How well do first-principles methods describe ilmenite-type Mn2FeSbO6 (R-3)?

Density. Calculations give 5.71 g/cm³ with r2SCAN+U. Measurements give 5.63 g/cm³ (ilmenite type).

Net moment. Calculations give 0 μB/atom with r2SCAN+U. Experiment gives 0.435 μB (saturation moment per atom, ilmenite-type, Fe/Sb disordered, ceramic, 10 K, SQUID magnetometry).